DFT results

According to PBE+D3(BJ), Bi2Se3 (space group Pnma) (-1.5% biaxial strain in the (010) plane) has a unit-cell edge length a of 11.47 Å, a b of 4.162 Å, a c-axis length of 11.25 Å, a ρ_calc of 8.099 g cm⁻³, a mean distance to the closest neighbouring atom of 2.813 Å and a minimum first-shell distance around Bi of 2.761 Å. In the lab, Bi2Se3 (Pnma) shows a = 11.83, b = 4.09, c = 11.62 Å (diffraction, on the paper's own axes). In the lab, unstrained Bi2Se3 (R-3m) shows a density of 7.51 g/cm³ (298 K). According to PBE, Al2GaP2As (space group P3m1) has a unit-cell edge length a of 3.947 Å, a c-axis length of 9.667 Å, a ρ_calc of 3.317 g cm⁻³, a mean distance to the closest neighbouring atom of 2.401 Å, a minimum first-shell distance around P of 2.388 Å and a distance from P to its farthest first-shell neighbor of 2.404 Å. At the PBEsol level, GaNi3Mg2 (space group #166) (+4.5% uniaxial deformation along [1-100]) shows a unit-cell edge length a of 5.114 Å, a c-axis length of 11.26 Å, a ρ_calc of 5.915 g cm⁻³, a mean distance to the closest neighbouring atom of 2.500 Å, a minimum first-shell distance around Ni of 2.372 Å and a distance from Ni to its farthest first-shell neighbor of 2.940 Å. At the PBE level, InBi (space group P4/nmm) shows a unit-cell edge length a of 4.972 Å, a c-axis length of 5.011 Å, a ρ_calc of 8.681 g cm⁻³, a mean distance to the closest neighbouring atom of 3.167 Å, a minimum first-shell distance around In of 3.167 Å and a distance from In to its farthest first-shell neighbor of 3.933 Å. Measurements on InBi (P4/nmm) find a = 5.005, c = 4.771 Å (diffraction). According to r2SCAN+D3(BJ), AlB3N2P2 (space group #156) has a unit-cell edge length a of 2.604 Å, a c-axis length of 14.77 Å, a ρ_calc of 2.861 g cm⁻³, a mean distance to the closest neighbouring atom of 1.841 Å, a minimum first-shell distance around P of 2.027 Å and a distance from P to its farthest first-shell neighbor of 2.056 Å. At the PBE level, PtIrGeSi (space group #6) ((001) plane strained biaxially by +2.4%) shows a unit-cell edge length a of 5.660 Å, a b of 3.722 Å, a c-axis length of 6.078 Å, a ρ_calc of 12.66 g cm⁻³, a mean distance to the closest neighbouring atom of 2.453 Å and a minimum first-shell distance around Si of 2.408 Å. At the LDA level, CoFe3 (space group #65) (+1.5% uniaxial deformation along [001]) shows a unit-cell edge length a of 2.719 Å, a b of 3.902 Å, a c-axis length of 7.914 Å, a ρ_calc of 8.959 g cm⁻³, a mean distance to the closest neighbouring atom of 2.378 Å and a minimum first-shell distance around Co of 2.378 Å. According to PBE+D3(BJ), ordered InSe0.75S0.25 (space group #187) has a unit-cell edge length a of 3.997 Å, a c-axis length of 32.97 Å, a ρ_calc of 5.304 g cm⁻³ and a mean distance to the closest neighbouring atom of 2.630 Å.